Compound  Space group  Functional  Remark  Volume [Å³ per atom]  measured
TaP  #109  PBEsol  -  15.4  -
Sr4InBi  P4mm  r2SCAN  -  41.1  -
Zr2NiPdSn2  #115  r2SCAN  -  20.3  -
D022 TaAl3  I4/mmm  PET-OMat-S (machine-learned potential)  -  16.0  volume = 15.75 Å³/atom (293 K, diffraction)
Sc2InAlN4  #12  PBE  -  11.1  -
GeO2  #141  SevenNet-0 (machine-learned potential)  -  21.3  GeO2 (P42/mnm): volume = 9.20 Å³/atom (diffraction)
LuRu3B2  #191  MACE-MPA-0 (machine-learned potential)  -  13.1  volume = 12.88 Å³/atom (diffraction)
HfCoSi  F-43m  PBE  -  16.1  -
InGa2P3  #8  GFN1-xTB (tight binding)  -  23.4  -
ordered TiGa0.5Al0.5  #123  PET-OMat-S (machine-learned potential)  -  16.0  -
C  #166  rev-vdW-DF2  -  8.9  C (Fd-3m): volume = 5.67 Å³/atom (293 K, diffraction)
FeMo2Ni2  C2/m  PBE  not the ground state  12.8  -
ordered Sn0.5Si0.5O2  #5  rSCAN  -  17.6  -
CsLi2I3  Immm  MACE-MPA-0 (machine-learned potential)  -  38.4  -
BiScSTe2  #160  r2SCAN+rVV10  -  28.7  -
InCu2Sb  #187  AM05  -  18.6  -